Computed values

Mo3NiPtN (space group P213) | DFT-r2SCAN | average volume per atom: 12.7 Å³/atom
Ba2NbMoO6 (space group Fm-3m) | r2SCAN+U | average volume per atom: 13.9 Å³/atom
C7H6O4 (space group P-1) | r2SCAN+rVV10 | average volume per atom: 8.9 Å³/atom
ZrRhSi (space group P-62m) | DFT-r2SCAN | average volume per atom: 15.9 Å³/atom
MgSnBi2 (space group I-42d) | r2SCAN+rVV10 | average volume per atom: 37.1 Å³/atom
KAgTiBr6 (space group P-31c) | r2SCAN+rVV10 | average volume per atom: 31.6 Å³/atom
NbAu2 (space group I4/mmm) | DFT-r2SCAN | average volume per atom: 17.5 Å³/atom [experiment: NbAu2 (P6/mmm): volume 16.69 Å³/atom (diffraction)]
BaRhAl11 (space group C2/m) | DFT-r2SCAN | average volume per atom: 17.9 Å³/atom
LaNiIn6 (space group P4/mmm) | DFT-r2SCAN | average volume per atom: 24.3 Å³/atom
TiNbCAs (space group P-6m2) | DFT-r2SCAN | average volume per atom: 13.8 Å³/atom
Pd5ZnSe (space group P4/mmm) | DFT-r2SCAN | average volume per atom: 15.6 Å³/atom
KCu2Cl4 (space group Fddd) | r2SCAN+U+rVV10 | average volume per atom: 23.7 Å³/atom